Calculated properties

DFT-PBEsol gives CsKCd2SPo2 (Cm) (+1.2% biaxial strain in the (001) plane) a volume of 36.4 Å³ per atom.

DFT-PBEsol gives BeCsAs (P6₃/mmc, hexagonal) a volume of 25.5 Å³ per atom.

DFT-PBEsol predicts that BeRbK₃As₂ (R3m, rhombohedral) has a volume of 34.4 Å³ per atom.

WC predicts that CsCdTlF4 (I4mm) has a volume of 19.8 Å³ per atom.

DFT-PBEsol gives Pb₂FeLiO₆ (R3, rhombohedral) a volume of 11.4 Å³ per atom.

MACE-MPA-0 (machine-learned potential) predicts that PtCaGe (P6₃/mmc, hexagonal) has a volume of 21.3 Å³ per atom. In experiments on PtCaGe (Pnma), the volume is 19.59 Å³/atom (diffraction).

DFT (r2SCAN) gives Fe₄Cr (I4/mmm, tetragonal) (remark: doubtful) a volume of 11.9 Å³ per atom.

optB88-vdW predicts that HfSSe (P3m1) (at 6 GPa) has a volume of 21.1 Å³ per atom.

rev-vdW-DF2 predicts that LaScSbTe (R3m) has a volume of 29.9 Å³ per atom.

DFT (LDA) gives Ti₃B₂ (P4/mbm, tetragonal) a volume of 11.2 Å³ per atom.

hybrid DFT (HSE06) predicts that Co₄Cu₃Ge₂ (P-3m1, trigonal) (remark: doubtful) has a volume of 13.0 Å³ per atom.

DFT-PBEsol gives La2RuCuZn4 (Amm2) a volume of 18.7 Å³ per atom.

DFT (r2SCAN) predicts that Ga7N2P4As (R3m) has a volume of 18.0 Å³ per atom.

BEEF-vdW gives Sr2BiCl (R-3m) a volume of 37.6 Å³ per atom.

DFT (r2SCAN) predicts that Co₂IrNi (F222, orthorhombic) has a volume of 11.8 Å³ per atom.

DFT-PBEsol predicts that HfRu₂Si (P4/mmm, tetragonal) has a volume of 14.3 Å³ per atom.

SevenNet-l3i5 (machine-learned potential) predicts that MgCdZr2Zn2 (Imma) (remark: doubtful: it relaxed to a cell whose proportions differ from the given one's by over 8%) has a volume of 20.0 Å³ per atom.

hybrid DFT (HSE06) predicts that rubidium dichloroiodate (P6₃/mmc, hexagonal) has a volume of 47.9 Å³ per atom.

DFT (r2SCAN) gives CsNaPdH2 (I4mm) (-1.5% biaxial strain in the (001) plane) a volume of 21.9 Å³ per atom.

DFT-PBEsol predicts that Ti3Al3Si2C4 (P-3m1) has a volume of 11.8 Å³ per atom.

WC predicts that α-cristobalite germanium(IV) oxide has a volume of 15.1 Å³ per atom. In the lab, GeO2 (P42/mnm) shows a volume of 9.23 Å³/atom (diffraction).

rigid-ion Morse (force field) gives Mg₂BaO₃ (Immm, orthorhombic) (P = 8 GPa) a volume of 12.5 Å³ per atom.

rigid-ion Morse (force field) predicts that ordered Ba₀.₂₅Ca₀.₇₅O (Pm-3m, cubic) has a volume of 15.5 Å³ per atom.

DFT (LDA) gives CdSn2ZnO4 (Pm) a volume of 14.8 Å³ per atom.